DFT results

HSE06@PBE predicts that tin cadmium oxide (SnCdO2) (P4mm) has a calculated VBM–CBM gap of 1.10 eV.

Experimentally, SrZn2N2 (P-3m1) has a band gap of 1.6 eV (powder). PBE predicts that strontium zinc nitride (SrZn2N2) (P-3m1) has a calculated VBM–CBM gap of 0.43 eV.